Computed values

Task: estimate the r2SCAN meta-GGA result for a Co3Ni2Si5(1 1 0) slab [P4/mmm] (t_film = 3.9 Å) (remark: doubtful).
Answer: electronic density of states near the Fermi level (within about 0.2 eV) 0.486 states/eV per atom

Q: What does Stillinger-Weber (force field) give for ordered Zn0.75Hg0.25S0.5Se0.5 [C2]?
A: The Hill shear modulus is 30.72 GPa, the VRH Young's modulus is 81.31 GPa, the largest normal-mode wavenumber at the simulation cell's Brillouin-zone center is 438.6 cm-1, the ΔH_mix relative to Hg2SSe (I-42d) and Zn2SSe (I-42d) is 9.817 meV atom⁻¹, the Voigt-Reuss-Hill Poisson ratio ν_VRH is 0.324 and the longitudinal wave velocity of the polycrystalline aggregate is 4.558 km s⁻¹.

Task: estimate the r2SCAN meta-GGA result for nickel incorporated on the sulfur sublattice (Ni_S) in GaS [R-3m] (1 out of 14) (remark: doubtful: it includes the strain energy of another functional's geometry).
Answer: substitution energy E_sub 3.48 eV

Task: estimate the r2SCAN meta-GGA result for Ca3CrN3 [Cmcm].
Answer: a-axis lattice constant 8.429 Å, unit-cell edge length b 10.21 Å and lattice parameter c 5.019 Å
In the lab, Ca3CrN3 (Cmcm) shows a = 8.503, b = 10.284, c = 5.032 Å (diffraction, on the paper's own axes).

Task: estimate the HSE06 hybrid DFT result for a neutral phosphorus vacancy defect (v_P) in GeNaP [R3m] (48-atom supercell, elemental reference states) (remark: doubtful: it includes the strain energy of another functional's geometry).
Answer: defect formation enthalpy ΔH_f 2.73 eV

Task: estimate the DFT-LDA result for neutral germanium on the silicon site (Ge_Si) (next to 6 Ni and 3 Pt) in GeNi5Pt3Si3 [Pm] (supercell of 24 atoms).
Answer: electronic density of states near the Fermi level (within about 0.4 eV) 0.254 states/eV per atom

Q: What does HISS give for a thin film exposing the (010) face of Ag3Pt (~8 Å thick ({110} of the parent cubic lattice)) (remark: doubtful)?
A: The electronic density of states near the Fermi level (within about 0.2 eV) is 0.164 states/eV per atom.

Q: What does PET-OMat-S (machine-learned potential) give for an Al2CuNi2(11-20) slab [R3m] (t_film = 5.3 Å)?
A: The specific surface energy is 1.54 J/m^2.

Task: estimate the PET-OMAD-S (machine-learned potential) result for TaNbVGe2 [Pmc21].
Answer: bulk modulus K 177 GPa

Task: estimate the HSE06 hybrid DFT result for a GaTi3Zn2(1 0 0) slab [Cmmm] (t_film = 4.0 Å).
Answer: calculated energy gap 0.00 eV

Q: What does MACE-MPA-0 (machine-learned potential) give for ordered Cd0.75Hg0.25S0.75Se0.25 [Cm]?
A: The formation energy per atom is -0.52 eV per atom.

Q: What does r2SCAN+SOC give for a Ga2SnSrZn(1 0 0) slab [Imm2] (t_film = 4.5 Å) (remark: doubtful)?
A: The electronic density of states near the Fermi level (within about 0.2 eV) is 0.486 states/eV per atom.

Task: estimate the DFT (PBEsol) result for Nb10MoWSn4 [I-42m].
Answer: V/N 17.8 Å^3/atom

Q: What does AM05 give for a neutral In vacancy (site 4 of 4) in CaLa2In9 [P4/mmm] (24-atom cell, from the pure elements) (remark: doubtful: it includes the strain energy of another functional's geometry)?
A: The defect formation enthalpy ΔH_f is 1.27 eV.

Q: What does HSE06 hybrid DFT give for a Ru2WZn(1 1 0) slab [Fm-3m] (t_film = 4.3 Å)?
A: The calculated energy gap is 0.00 eV.

Q: What does HSE06 hybrid DFT give for iridium incorporated on the ruthenium sublattice (Ir_Ru) in PRuTa [Pnma] (1 out of 8)?
A: The substitution energy E_sub is 0.28 eV.

Task: estimate the DFT (PBEsol) result for a Cl6LiPbRb(11-20) slab [P312] (t_film = 9.9 Å).
Answer: specific surface energy 0.20 J/m^2

Q: What does r2SCAN meta-GGA give for a NiP2Zr2(11-20) slab [P6_3/mmc] (t_film = 5.6 Å)?
A: The mean NN distance is 2.417 Å, the vertical distance between the film's topmost and bottommost nuclei is 4.122 Å and the minimum interatomic distance is 2.169 Å.

Q: What does PBEsol+U give for BeCu2GeS4 [C2]?
A: The calculated energy gap is 1.32 eV.

Q: What does r2SCAN+rVV10 give for a gamma-HZr(1 0 1) slab (t_film = 10.8 Å)?
A: The electronic density of states near the Fermi level (within about 0.2 eV) is 0.664 states/eV per atom.

Q: What does r2SCAN meta-GGA give for selenium incorporated on the oxygen sublattice (Se_O) (site 3 of 4) in Ba4O10Ti3 [Fmm2] (1 out of 20)?
A: The a-axis lattice constant is 5.939 Å, the unit-cell edge length b is 28.77 Å, the lattice parameter c is 5.987 Å, the avg. dopant–NN distance is 2.401 Å and the volume change per atom is 7.441 %.

Task: estimate the r2SCAN meta-GGA result for lead incorporated on the bismuth sublattice (Pb_Bi) in AlBi2O6Sc [P2_1/c] (1 out of 8).
Answer: net spin magnetic moment per cell 1 Bohr magnetons and max. atomic spin moment m_s 0.165 Bohr magnetons

Task: estimate the r2SCAN meta-GGA result for a neutral platinum vacancy defect (v_Pt) in PtSe2Te2Zr [P-3m1] (24-atom supercell, elemental reference states) (remark: doubtful: it includes the strain energy of another functional's geometry).
Answer: defect formation enthalpy ΔH_f 2.76 eV

Q: What does r2SCAN+D3(BJ)-ATM give for ordered HfZr5Al0.5Ga0.5Sb2 [Imm2]?
A: The electronic density of states near the Fermi level (within about 0.4 eV) is 0.406 states/eV per atom.